PbCdBr4, 2D slab, +0.5% equibiaxial in-plane strain / HSE06 / ionization energy 7.36 eV
TiNb4Ru5 (space group P4/mmm) / WC / density of states within about 0.2 eV of the Fermi level 1.049 states/eV per atom
Li7Pb2 (space group No. 65) / AM05 / volume 18.7 Å³/atom; vs lab value: Li7Pb2 (P-3m1): volume 18.66 Å³/atom (diffraction)
CuMg (space group No. 221), +1.5% [001]/[110] shear strain / r²SCAN / lowest optical phonon at the zone centre (negative if imaginary) 233.3 cm⁻¹
Pb3HgSe4 (space group No. 160) / PET-OMAD-S (machine-learned potential) / lowest optical phonon at the zone centre (negative if imaginary) -25.04 cm⁻¹
Mn4AuZn3 (space group No. 123), uniaxial [100] strain of +1% / PBEsol / density of states within about 0.2 eV of the Fermi level 0.641 states/eV per atom / spin polarisation near the Fermi level -34.41 % / largest spin moment on one atom 3.612 μB
WMo3S2Se6 (space group Cm), -4.5% biaxial strain in the (100) plane, other dimensions held / r2SCAN+D3(BJ) / energy relative to the unstrained cell 68.78 meV/atom / mean in-plane stress, positive in tension -13.51 GPa
tetragonal PbTiO3 (space group No. 99), -1.5% biaxial strain parallel to (110) / PBEsol / lowest optical phonon at the zone centre (negative if imaginary) 82.08 cm⁻¹ / mean electronic relative permittivity 7.391 / long-wavelength refractive index (mean over directions) 2.719; vs lab value: unstrained PbTiO3 (P4mm): electronic permittivity 6.25, refractive index 2.668 (ceramic, at 633 nm, 300 K, ellipsometry)
LiBiPb2O6 (space group No. 146) / GLLB-SC / hole mass (harmonic mean over directions) 2.287 m_e
stishovite (SiO2) (space group No. 136) / BKS (force field) / energy relative to the C2/c structure -98.00 meV/atom
ScTaO4 (space group No. 36), +3% biaxial strain parallel to (001), zero out-of-plane strain / PBEsol / energy relative to the unstrained cell 22.30 meV/atom / mean in-plane stress, positive in tension 9.671 GPa
CsCl-type HfRu, -2% biaxial strain parallel to (110) / PBEsol / lowest optical phonon at the zone centre (negative if imaginary) 170.1 cm⁻¹